crystal & space group & case & measured & functional & remark & electron affinity [eV] \\
\hline
CdI2-type HfSe$_2$ & - & free-standing 2D crystal, 1-layer slab & - & r²SCAN+D3(BJ) & - & 4.9 \\
(0001)-oriented α-quartz BeF$_2$ surface & - & 8.7 Å thick & - & PBE0@PBE & - & 1.7 \\
wurtzite CuCl & P63mc & (10-10) surface, 9.9 Å film & - & PBE & - & 4.2 \\
Al3As2Sb & Imm2 & (100) surface, 8.3 Å film & - & PBEsol & doubtful: the k-points may have missed a band edge, or a crossing of bands & 4.3 \\
(010)-oriented GeO$_4$Si surface & No. 65 & 15.3 Å thick & - & rSCAN & - & 5.4 \\
wurtzite AlN & P63mc & (10-10) surface, 10.8 Å film & AlN (wurtzite, P63mc): electron affinity 1.9 eV (298 K) & PBEsol+D3(BJ) & - & 3.0 \\
(100)-oriented beta-Ga$_2$O$_3$ surface & No. 12 & 6.1 Å thick & electron affinity 4 eV (single crystal, (100) face, photoemission spectroscopy) & PW91 & - & 5.1 \\
(100)-oriented IrSbTe surface & No. 29 & 6.4 Å thick & - & PBEsol & - & 4.4 \\
(100)-oriented rutile O$_2$Sn surface & - & 7.2 Å thick & O2Sn (P42/mnm): electron affinity 4.45 eV & RPBE+D3 & - & 6.3 \\
MgZnSe2 & R-3m & (10-10) surface, 4.4 Å film & - & PBEsol+D3(BJ) & - & 4.6 \\
(110)-oriented zinc blende GeSi surface & - & H-terminated 9.8 Å slab & - & PBEsol & - & 3.5 \\
(11$\bar{2}$0)-oriented Mg$_3$O$_4$Zn surface & No. 166 & 6.0 Å thick & - & PBE & - & 3.4 \\
antifluorite Li2S & Fm-3m & (110) surface, 8.1 Å film & - & BLYP & - & 1.5 \\
BiGeSbSe$_4$ & No. 160 & free-standing 2D crystal, 1-layer slab & - & optB88-vdW & doubtful & 5.1 \\
demicheleite-(I) (BiIS) & - & (010) surface, 4.2 Å thick & BiIS (Pnma): electron affinity 4.3 eV (film, nanostructure, UPS ionisation energy minus optical gap) & r2SCAN & - & 4.0 \\
AsP$_2$Sb & No. 1 & free-standing 2D crystal, 1-layer slab & - & PBE+D3(BJ) & doubtful & 3.3 \\
(11$\bar{2}$0)-oriented AsBrNaY surface & No. 160 & 16.5 Å thick & - & LDA & - & 3.0 \\
(010)-oriented CsGaSe$_3$ surface & No. 14 & 19.2 Å thick & - & LDA & - & 2.8 \\
(11$\bar{2}$0)-oriented MgTe$_2$Zn surface & No. 156 & 11.2 Å thick & - & PW91 & - & 3.6 \\
(001)-oriented Al$_4$GeO$_8$ surface & No. 12 & 7.6 Å thick & - & HSE06@PBE & - & 4.2 \\
(010)-oriented Al$_3$As$_3$GaSb surface & No. 8 & 10.2 Å thick & - & PBE+D3(BJ) & - & 4.3 \\
(001)-oriented θ-Al$_2$O$_3$ surface & No. 12 & 10.9 Å thick & Al2O3 (phase not stated): electron affinity 1.92 eV & PBE+D3(BJ) & - & 4.0 \\
Br$_2$ClCr & - & free-standing 2D crystal & - & PBE & - & 4.5 \\
(11$\bar{2}$0)-oriented Co$_2$NbSb$_2$Sc surface & No. 160 & 8.3 Å thick & - & LDA & - & 4.3 \\